Calculated properties

- BaBS₃ (P1): SevenNet-0 (machine-learned potential) frequency of the lowest Γ-point optical mode (negative values denote imaginary frequencies) 34.90 cm^-1
- Ga₂Al₂N₃As (Cm): HISS volume per atom 13.1 A^3/atom
- MgSnO₃ (magnesium metastannate) (Amm2): MACE-MPA-0 (machine-learned potential) volume per atom 17.4 A^3/atom
- gamma′-Co₃Ti, -3.6% equibiaxial strain in (111), other strain components zero: PBEsol (remark: doubtful: the cells may be in different spin or electronic states, so their differences needn't come from the stated change) elastic strain energy 34.16 meV per atom, ⟨σ∥⟩ (tension positive) -20.58 GPa
- Ga₂AgLiS₄ (I4̄2m), +2.4% equibiaxial strain in (001): WC elastic strain energy 5.607 meV per atom, ⟨σ∥⟩ (tension positive) 1.819 GPa
- In₃AlAg₄Sc₄ (Imm2): PET-OMat-S (machine-learned potential) vt (polycrystal) 2.331 km s⁻¹, Debye characteristic temperature from elastic data 282.1 K
- wurtzite GaAs (P63mc): SCAN+rVV10 volume per atom 22.5 A^3/atom [experimental value: GaAs (F-43m): volume 22.59 Å³/atom (diffraction)]
- Ir₈MoCr (P4/m): r2SCAN net magnetic moment μ 0.21 μ_B/atom
- Li2Ga2S3Se (C2): PET-OMAD-S (machine-learned potential) ΔEf -1.00 eV per atom
- LaZnSi (P63/mmc): LDA ΔEf -0.66 eV per atom
- Mn2C (Pnnm): HISS (remark: doubtful) net magnetic moment μ 2.07 μ_B/atom
- Al₂Ta₃ZrC₂ (P3m1): PET-OMAD-S (machine-learned potential) bulk modulus B0 165 GPa
- GeSb4STe6 (P-3m1): rVV10 volume per atom 31.8 A^3/atom
- ZrGe (zirconium monogermanide) (Cmcm), -3% equibiaxial strain in (001): LDA frequency of the lowest Γ-point optical mode (negative values denote imaginary frequencies) 110.4 cm^-1
- RhClBr2 (C2/m): rVV10 bulk modulus B0 26 GPa
- Y₂SeO₅ (Aem2): rVV10 ΔEf -2.73 eV per atom
- berndtite (tin disulfide) (P3̄m1), ε = -3% along [11̄00], all other strain components zero: optPBE-vdW elastic strain energy 8.457 meV per atom, uniaxial stress σ (positive in tension) -3.709 GPa
- Fr2Ga2Bi2O (C2/m): HSE06 computed smallest direct gap 0.612 eV
- Al₃NiHf₂ (R3̄m): PBEsol phonon-limited basal-plane resistivity at room temperature 44.44 μΩ·cm, ρc (phonon-limited, 300 K) 25.90 μΩ·cm, electron-phonon coupling constant λ 0.361, mean free path of electrons at room temperature 4.412 nm
- SrPt3Cu2 (P6/mmm): LDA ΔEf -0.50 eV per atom
- ZrCu₂P₂ (P3̄m1): r2SCAN frequency of the lowest Γ-point optical mode (negative values denote imaginary frequencies) 107.7 cm^-1
- MgBaSe₂ (Pmmn): DD-r2SCANH computed bandgap energy 3.48 eV
- Zn₂Rb₂AsSb (P6̄m2): WC volume per atom 30.7 A^3/atom
- rock-salt sodium chloride (Fm3̄m), +0.8% equibiaxial strain in (110): PBEsol computed bandgap energy 4.93 eV [experimental value: unstrained NaCl (rock-salt, Fm-3m): band gap 8.5 eV (approximate)]
- NiCu₂Mo (P4/mmm), same cell size and shape as MoRu₂Ni: LDA DOS within ~0.2 eV of EF 1.594 states/eV per atom, average Fermi velocity 1.952 10⁵ m/s, spin polarization P close to the Fermi level -13.10 %, maximum spin magnetic moment on a single atom 0.880 Bohr magnetons
- Zn₂Ca (Fd3̄m): r2SCAN room-temperature resistivity 16.7 μΩ·cm
- Na₂CaSiSTe₃ (Cm): PBEsol volume per atom 27.4 A^3/atom
- Ti2PtAgAl2 (P-6m2): PET-OMAD-S (machine-learned potential) frequency of the lowest Γ-point optical mode (negative values denote imaginary frequencies) 59.83 cm^-1
- CuCoWTi (Pmmm), -1% [001] uniaxial strain: OFR2 volume per atom 13.0 A^3/atom
- ZnPdLa₂As₂O₂ (P4̄m2): PBEsol DOS within ~0.2 eV of EF 0.440 states/eV per atom
- Ti4Ru3Al (P4/mmm): PET-OMAD-S (machine-learned potential) G_Hill 84.01 GPa, E_VRH 216.7 GPa, elastic modulus C11 294.9 GPa, elastic modulus C12 109.7 GPa, elastic modulus C13 125.0 GPa, elastic modulus C33 240.0 GPa
- γ′-PtFe₃N: PBEsol frequency of the lowest Γ-point optical mode (negative values denote imaginary frequencies) 143.5 cm^-1